Calculated properties

GaB5N4P2 [P-6m2] by GFN1-xTB (tight binding) (remark: without LO-TO splitting) → ω_max(Γ) 1239 cm^-1
cadmium monoxide [Fm-3m] by DFT-PBEsol (remark: without LO-TO splitting) → ω_max(Γ) 259 cm^-1; vs lab value: highest zone-centre phonon = 262 cm⁻¹ (rocksalt, infrared measurements)
PbBi₂O₆ [P-31m] by MACE-MPA-0 (machine-learned potential) (remark: without LO-TO splitting) → ω_max(Γ) 557 cm^-1
MgSnTe₂ [P4/nmm] by PET-OMAD-S (machine-learned potential) (remark: without LO-TO splitting) → ω_max(Γ) 219 cm^-1
UPdAu₄ [F-43m] by SevenNet-l3i5 (machine-learned potential) (remark: without LO-TO splitting) → ω_max(Γ) 201 cm^-1
FePd₂ [Pnma] by EAM (force field) (remark: without LO-TO splitting) → ω_max(Γ) 231 cm^-1
MnFe7 [Im-3m] by PET-OMat-S (machine-learned potential) (remark: without LO-TO splitting) → ω_max(Γ) 315 cm^-1
Au₈Sn₃ [C2/m] by DFT-PBEsol (remark: without LO-TO splitting) → ω_max(Γ) 154 cm^-1
Cd₂GaBiO₆ [R3] by DFT-r2SCAN (remark: without LO-TO splitting) → ω_max(Γ) 639 cm^-1
SrCd₂As₂ [P-3m1], +1.6% uniaxial strain along [0001], other dimensions held by SevenNet-0 (machine-learned potential) (remark: without LO-TO splitting) → ω_max(Γ) 148 cm^-1
Mn₃Co₂Pt₃Ni₄ [P2/m] by PET-OMat-S (machine-learned potential) (remark: without LO-TO splitting) → ω_max(Γ) 259 cm^-1
ZrCu₂Ni₂In [P-4m2] by PET-OMat-S (machine-learned potential) (remark: without LO-TO splitting) → ω_max(Γ) 322 cm^-1
In4GaAlP6 [Cm] by PET-MAD-S 1.6 (machine-learned potential) (remark: without LO-TO splitting) → ω_max(Γ) 405 cm^-1
Rb₂AgP [Cmcm] by PET-OMAD-S (machine-learned potential) (remark: without LO-TO splitting) → ω_max(Γ) 290 cm^-1
CsCl-type IrAl, at 8 GPa by vdW-DF-cx (remark: without LO-TO splitting) → ω_max(Γ) 312 cm^-1
Co4Pd5In [P4/mmm] by MACE-MPA-0 (machine-learned potential) (remark: without LO-TO splitting) → ω_max(Γ) 196 cm^-1
Sn₃SeSTe [C2/c] by SevenNet-0 (machine-learned potential) (remark: without LO-TO splitting) → ω_max(Γ) 165 cm^-1
Ti6CoPd [I4/mmm] by DFT-PBEsol (remark: without LO-TO splitting) → ω_max(Γ) 283 cm^-1
RuCuCo [Pmm2] by PET-OMat-S (machine-learned potential) (remark: without LO-TO splitting) → ω_max(Γ) 248 cm^-1
Ti₂FeIr₂CoAl₂ [P-4m2] by MACE-MPA-0 (machine-learned potential) (remark: without LO-TO splitting) → ω_max(Γ) 345 cm^-1
Zr₃Cu₄SiGe [P-6] by PET-OMAD-S (machine-learned potential) (remark: without LO-TO splitting) → ω_max(Γ) 359 cm^-1
RbIBr6 [R-3m] by DFT-PBEsol (remark: without LO-TO splitting) → ω_max(Γ) 188 cm^-1
ordered Hg₀.₃₇₅Mg₀.₆₂₅S₀.₈₇₅Se₀.₁₂₅ [P3m1] by DFT-PBEsol (remark: without LO-TO splitting) → ω_max(Γ) 388 cm^-1
KNCO [R3m] by DFT-HSE06 (remark: without LO-TO splitting) → ω_max(Γ) 2269 cm^-1